Computed values

| formula | functional | theoretical band gap [eV] | experiment |
|---|---|---|---|
| hexagonal cadmium(II) telluride | GLLB-SC | 1.27 | CdTe (P63mc): band gap = 1.47 eV (film, UV-Vis absorption) |